Calculated properties

Q: What does WC give for Ba3 Cd1 O4 (Amm2)?
A: The volume is 20 Å³/atom.

Q: What does HSE06 give for Ir3 Re1 (P6₃/mmc)?
A: The volume is 14 Å³/atom.

Task: estimate the r2SCAN result for Fe3 Ta2 V1 (P6₃/mmc) (remark: doubtful).
Answer: volume 14 Å³/atom

Q: What does r²SCAN+rVV10 give for α-zinc pyrovanadate?
A: The volume is 13 Å³/atom.
When Zn2V2O7 (C2/m) is measured, the volume is 12.71 Å³/atom (diffraction).

Task: estimate the HSE12 result for Ga1 Si1 Zr4 (I422) (at 1.5 gigapascals).
Answer: volume 20 Å³/atom

Task: estimate the MACE-MPA-0 (machine-learned potential) result for silver aluminum diselenide (Pna2₁).
Answer: volume 26 Å³/atom
Experimentally, AgAlSe2 (I-42d) has a volume of 23.83 Å³/atom (diffraction).

Q: What does HSE06 give for Ag3 In1 Pd3 Sb1 (Imm2) (biaxially strained by +1.2% in the (010) plane)?
A: The volume is 18 Å³/atom.

Q: What does HSE06+D3(BJ) give for Au1 Ga1 Se1 Te1 (R3m) (remark: doubtful: it relaxed to a cell whose proportions differ from the given one's by over 8%)?
A: The volume is 24 Å³/atom.

Task: estimate the PBEsol result for Bi1 I1 Zn2 (P4/mmm).
Answer: volume 25 Å³/atom

Q: What does PET-OMat-S (machine-learned potential) give for triiron boride (Pnma) (biaxially strained by -1% in the (010) plane)?
A: The volume is 10 Å³/atom.

Task: estimate the r2SCAN result for C3 Si1 Ta3 Zr1 (R3m).
Answer: volume 13 Å³/atom

Q: What does LDA give for wurtzite zinc polonide (biaxially strained by +2% in the (0001) plane)?
A: The volume is 31 Å³/atom.
In the lab, unstrained ZnPo (F-43m) shows a volume of 31.39 Å³/atom (diffraction).

Q: What does r2SCAN give for AgCu2GaS4 (Pmn21) (-2% uniaxial strain along [001])?
A: The volume is 19 Å³/atom.

Q: What does r2SCAN give for Cu3 O5 Sr2 (Immm) (biaxially strained by -2.25% in the (001) plane)?
A: The volume is 12 Å³/atom.

Task: estimate the HSE06 result for Au1 Mg1 Sb1 (F-43m) (biaxially strained by +1% in the (001) plane).
Answer: volume 23 Å³/atom

Q: What does r²SCAN-L give for zirconium mononitride (P6₃/mmc)?
A: The volume is 12 Å³/atom.
As measured, ZrN (Fm-3m) has a volume of 11.99 Å³/atom (diffraction).

Task: estimate the r2SCAN result for S7 Se1 Sn3 Ti1 (R3m) (uniaxial strain ε = +2% along [0001]).
Answer: volume 24 Å³/atom

Q: What does revTPSS give for Mn1 Pd3 Pt4 (I4/mmm)?
A: The volume is 15 Å³/atom.

Task: estimate the r2SCAN result for Ag2 Ge1 S3 (Cmc2₁).
Answer: volume 22 Å³/atom
Experiment gives Ag2 Ge1 S3 (Cmc21) a volume of 22.06 Å³/atom (diffraction).

Q: What does PBEsol give for Mn1 Pt4 Zn1 (P4/mmm) (remark: not the ground state)?
A: The volume is 14 Å³/atom.

Q: What does HSE06 give for Ag2 Mg1 S2 Se2 Si1 (C2)?
A: The volume is 23 Å³/atom.

Q: What does rev-vdW-DF2 give for Mo1 Se1 Te1 (Cm)?
A: The volume is 23 Å³/atom.

Q: What does GFN1-xTB (tight binding) give for Al4BAs5 (I-4m2)?
A: The volume is 20 Å³/atom.

Task: estimate the SevenNet-0 (machine-learned potential) result for Ag7Ga2 (P-3m1) (+2% uniaxial strain along [0001]).
Answer: volume 18 Å³/atom